Au2CdSiS3Te in #8; CAM-B3LYP; theoretical bandgap 3.40 eV
MgZnGeS4 in #82, [110] axis strained uniaxially by -2.4%; mBEEF; theoretical bandgap 3.02 eV
copper gold iodide (CuAu3I4) in #215; PBEsol+SOC; theoretical bandgap 0.00 eV
scandium orthoniobate (ScNbO4) in #88; mBEEF; theoretical bandgap 3.90 eV; vs measured: ScNbO4 (monoclinic wolframite-type, P2/c): band gap = 4.8 eV (powder, UV-vis diffuse reflectance)